Calculated properties

DFT (r2SCAN) run on Hf2NbC2 in #15, (131) facet finished: surface energy = 2.07 J/m²
hybrid DFT (HSE06) run on SrSe3 in #113 finished: calculated band gap = 1.98 eV
DFT (r2SCAN) run on Y2NiS in #63, neutral S vacancy (V_S) finished: change of the net moment by a vacancy = 0.00 μB
r2SCAN+rVV10 run on BiIn3Te2 in #164 finished: density = 7.53 g/cm³, energy above competing phases = 40 meV/atom, cohesive energy = 2.85 eV/atom, states at Fermi level = 0.30 per eV per atom
DFT (r2SCAN) run on La3Co2Al3 in #63, (001) facet finished: surface energy = 0.85 J/m²
DFT (r2SCAN) run on siliceous ferrierite (silicon(IV) oxide) in #71 finished: volume = 18.8 Å³ per atom; vs expt.: SiO2 (P3221): volume = 12.57 Å³/atom (diffraction)
a hybrid's calculation of manganese's light (HSE06 ΔSCF on r2SCAN+U's structure, scaled to measurement) run on Zn2AlO2N in #36 finished: energy of Mn²⁺'s emission = 2.207 eV
DFT (r2SCAN) run on Hf3Zr2N4 in #12, (001) facet finished: surface energy = 2.24 J/m²
r2SCAN+rVV10 run on Cu4HfTe4 in P-43m finished: density = 7.15 g/cm³, energy above competing phases = 73 meV/atom, cohesive energy = 4.01 eV/atom
DFT (r2SCAN) run on Ta6Ni16Ge7 in #225, (100) facet, without spin polarization finished: surface energy = 2.24 J/m²
r2SCAN+rVV10 run on NaPaO3 in #62 finished: calculated band gap = 3.50 eV
DFT (r2SCAN) run on perovskite YTiO3 in #62, neutral O vacancy (V_O) finished: change of the net moment by a vacancy = 0.00 μB
DFT (r2SCAN) run on TiTa4S10 in #160 finished: formation energy = -1.23 eV per atom
DFT (r2SCAN) run on Y5ThN6 in #12 finished: surface energy of the lowest termination of the easiest face = 1.13 J/m², work function of the lowest termination of the easiest face = 1.69 eV
DFT (r2SCAN) run on Pb2Lu2O7 in #227 finished: formation energy = -2.25 eV per atom
DFT (r2SCAN) run on Ca2CdZnS4 in #121 finished: electrons' distance to the next band at their edge = 1.07 eV, holes' least distance to the next band, among the states near their edge = 0.00 eV, hole mass in the lightest direction = 2.21 mₑ, hole mass in the heaviest direction = 3.39 mₑ, distance from the holes' edge to the other spin's = 0.00 eV, holes' distance to the next band at their edge = 0.00 eV